Calculated properties

* orthorhombic AlGaNP [No. 26]: RPBE+D3 calculated smallest direct gap 0.387 eV
* Pt2SSe3, sheet, +2% biaxial strain in its plane: GGA-PBEsol calculated smallest direct gap 1.378 eV
* ordered BiInSe<sub>1.5</sub>Te<sub>0.5</sub>S, ultrathin sheet: GGA-PBEsol calculated smallest direct gap 1.356 eV
* tetragonal ordered Sc<sub>0.25</sub>Ga<sub>0.25</sub>Al<sub>0.5</sub>N [No. 111], +1.6% biaxial strain in the (001) plane: GW (G0W0 from PBE) calculated smallest direct gap 4.466 eV
* orthorhombic K<sub>2</sub>AgVS<sub>4</sub> (potassium silver vanadium sulfide) [No. 70]: r²SCAN+rVV10 calculated smallest direct gap 1.629 eV
* rhombohedral CsBiF<sub>6</sub> (cesium bismuth fluoride) [No. 148]: GW (G0W0 from PBE) calculated smallest direct gap 6.534 eV
* hexagonal ordered W<sub>0.75</sub>Mo<sub>0.25</sub>Se<sub>2</sub> [No. 187]: PBE0@PBE calculated smallest direct gap 2.453 eV
* gamma-GaSe [No. 160], -3% biaxial strain in the (0001) plane: HSE06@PBE calculated smallest direct gap 2.288 eV [measured: unstrained GaSe (R3m): band gap 2.01 eV (295 K, photoluminescence peak)]
* monoclinic ordered Sn<sub>0.25</sub>Si<sub>0.75</sub>O<sub>2</sub> [No. 12]: GW (G0W0 from PBE) calculated smallest direct gap 5.854 eV
* rhombohedral CdSSnTe [No. 160]: HSE06 calculated smallest direct gap 2.082 eV
* rhombohedral Al<sub>3</sub>NO<sub>3</sub> [No. 166]: HSE06@PBE calculated smallest direct gap 5.569 eV
* Ba2SrTi3O9 [P3m1], -1% uniaxial strain along [1-100]: GGA-PBE calculated smallest direct gap 2.531 eV
* In2GaAlP4 [P-4m2], +0.5% biaxial strain in the (001) plane: LDA calculated smallest direct gap 1.088 eV
* rhombohedral ordered Ga<sub>0.5</sub>Al<sub>0.5</sub>As<sub>0.5</sub>Sb<sub>0.5</sub> [No. 160], at 3 GPa: GGA-PBEsol calculated smallest direct gap 0.412 eV
* hexagonal Na<sub>2</sub>Be<sub>3</sub>S<sub>4</sub> (sodium beryllium sulfide) [No. 187], +2.4% biaxial strain in the (0001) plane, other dimensions held: HSE06@PBE calculated smallest direct gap 3.566 eV
* FH<sub>4</sub>N-I: HSE06@PBE calculated smallest direct gap 8.219 eV
* MgZn3O4 [P3m1], -1.6% biaxial strain in the (0001) plane: WC calculated smallest direct gap 1.097 eV [measured: MgZn3O4 (alloy, P63mc): band gap 3.83 eV (film, optical absorption)]
* orthorhombic N<sub>2</sub>OSi<sub>2</sub> [No. 36], -3% biaxial strain in the (001) plane: GGA-PBE calculated smallest direct gap 5.792 eV
* BiSbO4 [Cmmm], +1.6% uniaxial strain along [001]: HSE06@PBE calculated smallest direct gap 3.147 eV
* orthorhombic ordered Ga<sub>0.5</sub>Al<sub>0.5</sub>P<sub>0.5</sub>Sb<sub>0.5</sub> [No. 25]: GGA-PBE calculated smallest direct gap 0.401 eV
* BaTe3 [P-421m]: HSE06@PBE calculated smallest direct gap 1.072 eV
* monoclinic Hf<sub>2</sub>ZrS<sub>6</sub> (hafnium zirconium sulfide) [No. 12], +1.5% biaxial strain in the (001) plane: LDA calculated smallest direct gap 0.869 eV
* trigonal MgCdZnSe<sub>3</sub> (magnesium cadmium zinc selenide) [No. 156], on the lattice of MgCdZnS3: GGA-PBEsol calculated smallest direct gap 1.409 eV
* Mo4SSe5Te2 [Pm], -0.75% uniaxial strain along [010]: LDA calculated smallest direct gap 0.981 eV